Computed values

crystal, symmetry, system, theory, remark, result, experimental value
InGa2Al3Sb6, "P3m1, No. 156", at 4 GPa, HSE06, without LO-TO splitting, highest-frequency Γ mode without LO–TO splitting 355 cm-1, -
LiGeN, "P63mc, No. 186", -, SevenNet-l3i5 (machine-learned potential), -, volume 12.4 Å³ per atom, -
strontium zinc oxide (SrZnO2), "Cmcm, No. 63", -, r2SCAN, -, volume 13.9 Å³ per atom, SrZnO2 (Pnma): volume = 13.90 Å³/atom (diffraction)
copper antimony ditelluride (CuSbTe2), "Pnma, No. 62", -, r2SCAN, -, calculated lowest direct bandgap 0.680 eV, -